DFT results

When substitutional Mo on the Ta site (MoTa) (site 1 of 3) in monoclinic Ta3NbN4O4 (Cm, monoclinic) (site fraction 1/12) is calculated with r2SCAN+rVV10, the M_tot per cell is 1 μ_B.
We ran PET-MAD-S 1.6 (machine-learned potential) on the (11-20) surface of CuPt-ordered GaAlAs2 (R3m) (14.0 Å film) and found that its surface formation energy is 0.78 J m-2.
When the (10-10) surface of Ti2CN (R-3m) (3.5 Å film) is calculated with PW91, the D(E) averaged from about 0.2 eV below to about 0.2 eV above E_F is 0.363 states/eV per atom.
We ran PW91 on the (001) face of alpha-cristobalite SiO2 (5.3 Å thin film) and found that its EA is 4.47 eV. Measurements on SiO2 (phase not stated) find an electron affinity of 0.9 eV.
When Pb substituting for Cu in Cs2AuCuO2 (C2/m) (1 in 6) is calculated with DFT (PBEsol), the unit-cell parameter a is 10.99 Å, the lattice parameter b is 5.745 Å, the lattice parameter c is 5.348 Å, the average distance from the impurity site to the 2 nearest atoms is 2.246 Å and the relative change in volume per atom is 1.776 %.
When a freestanding sheet of rhombohedral Ga2TeSe (R3m, rhombohedral) (number of layers: 2) is calculated with GLLB-SC, the calculated minimum direct band gap is 1.673 eV. In the lab, GaTe0.5Se0.5 (alloy, monoclinic, C2/m) shows a band gap of 1.8 eV (nanostructure, photoluminescence).
We ran DFT-LDA on the (11-20) surface of CdHgSTe (P3m1) (6.6 Å film) and found that its E_vac − E_VBM is 5.77 eV.
We ran DFT (PBEsol) on substitutional Cl on the O site (Cl(O)) in a sheet of VOBr (doped with 25% chlorine) and found that its distance between the outermost atomic planes is 5.401 Å, its average distance from the impurity site to the 4 nearest atoms is 2.376 Å and its per-atom area change ΔA/A_0 is 8.978 %.
When the (11-20) face of rhombohedral MgHgSeTe (R3m, rhombohedral) (8.9 Å thin film) is calculated with r2SCAN meta-GGA, the E_vac − E_VBM is 5.72 eV.
When a sheet of GeSb2SeTe3 (R3m) (1 layer) is calculated with r2SCAN+SOC (remark: doubtful: it includes the strain energy of another functional's geometry), the enthalpy of formation is -0.08 eV atom⁻¹.
We ran r2SCAN+rVV10 on Bi substituting for Sn in Fe3Sn (P63/mmc) (1 in 6) and found that its D(E) averaged from about 0.4 eV below to about 0.4 eV above E_F is 0.511 states/eV per atom, its spin polarization near the Fermi level is -25.01 %, its M_tot per cell is 46.18 μ_B and its maximum site-projected spin moment is 2.667 μ_B.
We ran RPBE on the (010) face of monoclinic Zr2CN (C2/m, monoclinic) (4.9 Å thin film) and found that its workfunction is 2.55 eV.
We ran PBEsol+D3(BJ) on the (0001) face of dhcp Al (7.1 Å thin film) and found that its surface formation energy is 1.36 J m-2. When Al (fcc, Fm-3m) is measured, the mean surface energy is 1.14 J/m².
When Hg substituting for Y in YAlN2 (R-3m) (1 in 7) is calculated with DFT-LDA (remark: doubtful), the M_tot per cell is 0.000 μ_B and the maximum site-projected spin moment is 0.000 μ_B.
We ran r2SCAN meta-GGA on a neutral Y antisite on the Cu site (YCu) in cubic Y3ScCu4 (Im-3m, cubic) (32-atom supercell, referenced to the pure elements) and found that its formation energy E_f is 2.22 eV.
When a neutral Pt-on-Si antisite in Pt2Si (I4/mmm) (24-atom cell, Si-rich) is calculated with DFT (PBEsol), the formation energy E_f is 5.00 eV.